DFT results

compound & symmetry & method & bulk elastic modulus [GPa] & measured \\
\hline
EuMnB₄ & #65 & r²SCAN & 160 & - \\
Z-phase CrTaN & - & r²SCAN & 268 & - \\
DyNiGa & #62 & GGA-PBE & 93 & - \\
KCaCo₄As₄ & #123 & r²SCAN & 54 & - \\
Ni3Os2Ir4 & P4/mmm & r²SCAN & 328 & - \\
K₃Au₃Bi₂ & #186 & r2SCAN+rVV10 & 17 & - \\
NaCoP & #129 & r²SCAN & 62 & - \\
LaNiC2 & Cc & r²SCAN & 142 & - \\
KCu₃O₄ & #123 & r2SCAN+rVV10 & 66 & - \\
ScTiTaB₆ & #187 & GGA-PBE & 251 & - \\
Ta₂ReTc & #225 & GGA-PBEsol & 291 & - \\
ScMn₂Ga₃ & #123 & r²SCAN & 84 & - \\
Ti₃Mo₃Si₂B & #189 & r²SCAN & 198 & - \\
calcium molybdenum oxide & #63 & r²SCAN & 55 & CaMoO4 (I41/a): bulk modulus 80 GPa \\
AuSbTe & #156 & r2SCAN+rVV10 & 73 & - \\
SrB₆O₄N₄ & #5 & r²SCAN & 90 & - \\
YRh₂B & #62 & r²SCAN & 168 & - \\
indium sesquiselenide & #141 & r2SCAN+rVV10 & 48 & In2Se3 (beta' (monoclinic, layered), C2/m): bulk modulus 41.7 GPa (powder, synchrotron XRD in diamond anvil cell) \\
Li₅NBr₂ & #71 & r²SCAN & 28 & - \\
TlAgHgTeSe & #62 & r2SCAN+rVV10 & 30 & - \\
MgReO₄ & #12 & r²SCAN & 172 & - \\
YbMg₂ & #194 & r²SCAN & 34 & - \\
MnPt₂Zn & #123 & r²SCAN & 185 & - \\
Lu₃Zn₁₁ & #71 & r²SCAN & 89 & - \\
Na₂BiO₃ & #5 & r²SCAN & 68 & - \\
BaLaAlTiO₆ & #160 & r²SCAN & 189 & - \\
CrIr₃ & #194 & r²SCAN & 313 & - \\
Co₅Ni₃B₇ & #25 & r²SCAN & 277 & - \\
RuRhZnSb & #129 & r²SCAN & 196 & - \\
fcc terbium(III) hydride & - & GGA-PBE & 97 & TbH3 (P-3c1): bulk modulus 81 GPa (compression without pressure medium) \\
BaIrSbF & #123 & r²SCAN & 71 & - \\
HP-Bi2O3 & P31c & r2SCAN+rVV10 & 52 & bulk modulus 32.8 GPa (equation of state from high-pressure diffraction) \\